DFT results

LiGaSnSe4 (I-4) by DFT-HSE06 -> computed E_g^dir 2.63 eV
CsWCl₆ (No. 15) by r²SCAN+U+rVV10 -> computed E_g^dir 1.36 eV
LiAlO₂ (No. 186) by DFT-HSE06 -> computed E_g^dir 8.41 eV
RbLu₂TaO₆ (No. 4) by DFT-HSE06 -> computed E_g^dir 5.72 eV
SrCaP₂Se₆ (No. 2) by HSEsol -> computed E_g^dir 3.14 eV, crystal density 4.36 g/cc, formation energy with respect to competing phases 3 meV atom⁻¹
NaCaP (P-62m) by DFT-r2SCAN -> computed E_g^dir 1.75 eV
LiAlSiI₈ (No. 198) by DFT-HSE06 -> computed E_g^dir 3.61 eV
Cs₂O (No. 62) by DFT-HSE06 -> computed E_g^dir 2.07 eV [expt.: Cs2O (R-3m): smallest direct gap = 2.2 eV (powder, 4.2 K, optical absorption)]